DFT results

Hf3ZrTiSe10 [Cm], sheet, 2 layers by TM -> electron affinity 5.23 eV
rhombohedral BNbSe [R-3m, no. 166], 2D form, 1L by r2SCAN+D3(BJ) (remark: doubtful) -> work function 5.07 eV
triclinic ordered Rb2.5K1.5ThSe4 [P1, no. 1] by DFT-LDA (remark: doubtful: it includes the strain energy of another functional's geometry) -> energy of mixing from K4ThSe4 and Rb4ThSe4 in the C2/m structure 2.410 meV/atom
orthorhombic Ni3RuSi8 [Fmmm, no. 69] by MS-PBEl -> density of states within about 0.4 eV of the Fermi level 0.213 states/eV per atom
monoclinic As4Bi2Po6Se3 [C2/m, no. 12] by r2SCAN+D3(BJ) -> density 8.020 g/cm³, mean distance to the nearest neighbour 2.870 Å, lattice constant a 7.194 Å, lattice constant b 12.44 Å, lattice constant c 10.49 Å, β of the conventional cell 102.9 °
rhombohedral ordered W0.5Mo0.5Se2 [R3m, no. 160], neutral W-on-Mo antisite, 24-atom supercell by HSEsol+SOC -> theoretical widest gap near the Fermi level 1.312 eV, theoretical gap between filled and empty levels 1.312 eV; vs lab value: W0.5Mo0.5Se2 (monolayer, P63/mmc): optical gap 1.57 eV (monolayer, 300 K, photoluminescence)
ZnAlAsS [R3m], (11-20) surface, 5.9 Å film by GGA-PBEsol -> surface energy 0.67 J/m2
tetragonal AuPd2Zn [P4/mmm, no. 123] by r²SCAN -> volume 15.2 Å³/atom
FeCo5Pd2 [P3m1], (11-20) surface, 5.1 Å film by MACE-MPA-0 (machine-learned potential) -> surface energy 1.99 J/m2
rhombohedral NaSe2Sm(11-20) slab [R-3m, no. 166], 8.4 Å thick by GGA-PBEsol -> mean distance to the nearest neighbour 2.839 Å, distance between the film's outermost nuclei 6.418 Å, shortest distance between two atoms 2.787 Å
tetragonal AgHfPd2(110) slab [P4/mmm, no. 123], 12.0 Å thick by HSE -> density of states within about 0.2 eV of the Fermi level 0.327 states/eV per atom
monoclinic Ba2CaO6Ta [C2/m, no. 12], neutral Ba self-interstitial, 30-atom supercell, referenced to the pure elements by AM05 (remark: doubtful: it includes the strain energy of another functional's geometry) -> formation energy 1.16 eV
Mg3ScAlSiO8 [Cm] by MACE-MPA-0+D3(BJ) (machine-learned potential) -> volume 10.4 Å³/atom
Al3P2As [P21], C substituting for P (site 2 of 2), 1 in 16 by r2SCAN+D3(BJ)-ATM (remark: doubtful) -> substitution energy 2.58 eV
monoclinic Mg3O8Sn5 [Pm, no. 6], neutral Sn vacancy (site 4 of 5), 32-atom supercell, referenced to the pure elements by HSE06+D3(BJ) (remark: doubtful: it includes the strain energy of another functional's geometry) -> formation energy 2.58 eV
orthorhombic Al3Co3Li3Nb2Ta [Imm2, no. 44] by HSE -> bulk modulus 165 GPa